* Ti3B2C2 [R-3m]: DFT-r2SCAN density 4.74 g/cm³, energy above competing phases 10 meV/atom, cohesive energy 6.98 eV/atom, states at Fermi level 0.13 per eV per atom
* BaPtO3 [Pnma]: DFT-HSE06 calculated band gap 3.80 eV
* rhombohedral Sn₂SbTe₂ [R3m]: r2SCAN+rVV10 density 6.40 g/cm³, energy above competing phases 12 meV/atom, cohesive energy 3.16 eV/atom
* Al4GeSe3S [P1], temperature: 300: r2SCAN+rVV10 lattice thermal conductivity along c at 300 K by the Boltzmann equation in r2SCAN 13.08 W/(m K)
* hexagonal Ni₃InGa₂ [P6/mmm], compare: mixture: DFT-PBEsol volume in PBEsol 14.63 Å³ per atom, formation energy in PBEsol -0.361 eV per atom
* tetragonal Ni₂Cu₃Zn₄Ga [P4/mmm], (105) face, NSP calculation: DFT-r2SCAN work function 4.82 eV
* tetragonal Ti₄Os₃ [I4/mmm]: DFT-r2SCAN root-mean-square Fermi velocity 4.05 10⁵ m/s, plasma frequency along a 3.97 eV, plasma frequency along b 3.97 eV, plasma frequency along c 2.59 eV
* monoclinic NaSrCaGeN₃ [C2/m], (11-2) face: DFT-r2SCAN surface energy 0.88 J/m2
* orthorhombic LaTaO₃(TeO₃) [Pna2₁]: DFT-r2SCAN net magnetic moment 0.00 μB/atom
* hexagonal Zr₇TaN₈ [P6₃/mmc]: DFT-r2SCAN spread of the superconducting gap over the Fermi surface in r2SCAN 47 %, coherence length without defects in r2SCAN 84 nm, London penetration depth without defects in r2SCAN 71 nm, product of λ and the phonons' mean square energy in r2SCAN 1079 meV², logarithmic mean energy of the phonons that couple in r2SCAN 33.5 meV
* monoclinic PbAs₂Te₄ [C2/m]: r2SCAN+rVV10 shear modulus 20 GPa, Young's modulus 49 GPa
* hexagonal molybdenum trioxide (MoO₃) [P-62m]: DFT-HSE06 calculated least direct gap 3.64 eV; vs experiment: MoO3 (orthorhombic alpha-MoO3, Pnma): smallest direct gap = 3.2 eV (nanostructure, diffuse reflectance spectroscopy)
* rhombohedral Bi₂SeS₂ [R-3m], temperature: 900, carriers: holes, doping: 19: DFT-r2SCAN mobility of holes at 900 K by AMSET along the second-best axis 4 cm²/(V s), share of polar phonons in the pure crystal's scattering of holes at 900 K 86 %, rate at which polar phonons scatter holes in the pure crystal at 900 K 425.4 per ps, mobility with 10¹⁹ holes per cm³ at 900 K by AMSET 3 cm²/(V s), conductivity with 10¹⁹ holes per cm³ at 900 K by AMSET 22 S/cm, peak power factor with holes at 900 K by AMSET along the best axis 16.9 μW/(cm K²)
* tetragonal V₂Se [P4/nmm]: r2SCAN+rVV10 formation energy -0.54 eV/atom
* HgIn2Te3Se [P212121]: r2SCAN+rVV10 volume 33.6 Å³/atom
* rhombohedral AlBPN [R3m]: r2SCAN+rVV10 density 3.00 g/cm³, energy above competing phases 186 meV/atom, cohesive energy 5.50 eV/atom